Ti₃Co₃Ge₂Si [P3, #143] was studied in r2SCAN+rVV10 (remark: doubtful: the average over energy may be far from the value at the Fermi level itself, and can even change the other way), where its density of states within about 0.4 eV of the Fermi level equals 0.659 states/eV per atom.
Within PET-OMAD-S (machine-learned potential), the (001) facet of CrB-type ScSi (slab thickness = 5.5 Å) is found to have a surface energy of 1.59 J/m².
In the lab, SnS2 (P-3m1) shows an ionisation energy of 6.44 eV (single crystal, 300 K, slight surface contamination, possible band bending, XPS). A free-standing 2D crystal of 4H-SnS₂ [P6₃mc, #186] (N = 2 layers) was studied in r2SCAN+D3(BJ), where its ionization potential equals 7.04 eV.
Cd₃SeTe₂ [I4̄m2, #119] was studied in MACE-MPA-0 (machine-learned potential), where its volume equals 34.5 Å³ per atom.
Ga3Al3AsP2Sb3 [P31m] was studied in GGA-PBE, where its formation energy equals -0.27 eV per atom.
A free-standing 2D crystal of ordered InSe₀.₅S₀.₅ [P3m1, #156] (N = 3 layers) was studied in HSE06@PBE (remark: doubtful), where its ionization potential equals 6.21 eV.
Within rev-vdW-DF2, a neutral sulfur vacancy (site 3 of 5) in Cd₄Zn₂S₅Se [P1, #1] (vs. pure elements, 24 atoms/cell) (remark: doubtful: it includes the strain energy of another functional's geometry) is found to have a formation energy of 2.61 eV.
Within r²SCAN, the (112̄0) facet of ordered Ga₀.₅Al₁.₅O₃ [R3̄, #148] (slab thickness = 7.3 Å) is found to have a surface energy of 1.69 J/m².
The (001) facet of SnTe₂ [Pa3̄, #205] (slab thickness = 3.7 Å) was studied in r²SCAN (remark: doubtful: it includes the strain energy of another functional's geometry), where its surface energy equals 0.30 J/m².
Within PW91, the (001) facet of C54 TiSi₂ (slab thickness = 12.8 Å) is found to have a density of states within about 0.2 eV of the Fermi level of 0.563 states/eV per atom.
A sheet of Cr2SeTe [P4mm] (2 layers) was studied in rev-vdW-DF2 (remark: doubtful), where its density of states within about 0.2 eV of the Fermi level equals 0.766 states/eV per atom and its spin polarisation near the Fermi level equals 47.04 %.
Experimentally, undoped BP (F-43m) has a band gap of 2.2 eV (powder, optical spectroscopy). A neutral boron vacancy in BP [I4̄m2, #119] (32-atom supercell at +1.5% (001) epitaxial strain) was studied in HSE06+D3(BJ)-ATM (remark: doubtful: the moment doesn't fit the electron count, so bands are partly filled on this k-mesh), where its calculated widest gap near the Fermi level equals 0.539 eV, its calculated gap between filled and empty levels equals 0.000 eV, its net spin moment of the cell equals 0.750 μB and its largest spin moment on one atom equals 0.057 μB.